Calculated properties

HSE12s run on Ti2TaMoRh2 in P4mm, on the lattice of Ti2TaMoCu2 finished: computed band gap = 0.00 eV
optB88-vdW run on UPtGa5 in P4/mmm (remark: not the ground state) finished: computed band gap = 0.00 eV; vs experiment: band gap 0 eV (a metal, no gap)